Simulation summary

At the HSE12s level, In3GaAsSb3 (Pm) shows a calculated E_g^dir of 0.211 eV.
According to rev-vdW-DF2, 3R-tungsten disulfide (uniaxially strained by +1% along [1-100]) has a calculated E_g^dir of 1.806 eV. Measurements on unstrained WS2 (3R, R3m) find a smallest direct gap of 2.06 eV (77 K, A exciton transition energy, exciton binding not added).
At the HSE06+D3(BJ) level, C10H6O6 (C2/c) (at 4.5 GPa) shows a calculated E_g^dir of 3.112 eV and a directionally averaged hole effective mass (harmonic mean) of 1.703 m0.
According to DFT-PBEsol, MgAg2F8 (I422) has a calculated E_g^dir of 1.175 eV.
According to SCAN0, Rh4Sb4SeS3 (R3) (+1.5% biaxial strain in the (0001) plane) has a calculated E_g^dir of 2.684 eV.
At the hybrid DFT (HSE06) level, Ga4P3Bi (I-42m) shows a calculated E_g^dir of 1.241 eV.
At the evGW0@r2SCAN level, C2Cl3N (Cmc21) (at 3 GPa) shows a calculated E_g^dir of 8.135 eV.
At the hybrid DFT (HSE06) level, Mg7S3Te4 (R3m) shows a calculated E_g^dir of 2.319 eV.
According to hybrid DFT (HSE06), Zn2HgTe3 (P1) (uniaxially strained by +1.2% along [001]) has a calculated E_g^dir of 0.787 eV, an E_strained − E_unstrained of 0.705 meV/atom and a uniaxial stress σ (positive in tension) of 0.699 GPa.
According to r2SCAN0, silver aluminium selenide (P42/m) has a calculated E_g^dir of 4.582 eV. In experiments on AgAlSe2 (chalcopyrite, I-42d), the band gap is 2.55 eV.
According to DFT (r2SCAN), BaGe3O4 (P-62c) ((10-10) biaxial strain, ε_∥ = +2.4%, ε_⊥ = 0) has a calculated E_g^dir of 2.624 eV.
According to B1WC, TiSn3S7Se (R3m) (uniaxially strained by +2% along [0001]) has a calculated E_g^dir of 1.445 eV.
According to GW (G0W0 from r2SCAN), MgAg2SnS4 (P-42m) has a calculated E_g^dir of 1.776 eV.
At the SCAN level, Li2PbNb2O7 (I4/mmm) shows a calculated E_g^dir of 2.461 eV.
According to r2SCAN+D3(BJ), GaS (R-3m) (at 4 GPa) has a calculated E_g^dir of 2.229 eV. In the lab, GaS (3-layer polytype, R-3m) shows a band gap of 2.55 eV (film, room-temperature photoluminescence).
According to GW (G0W0 from HSE06), BaCaTi2O6 (P4/mmm) has a calculated E_g^dir of 3.670 eV.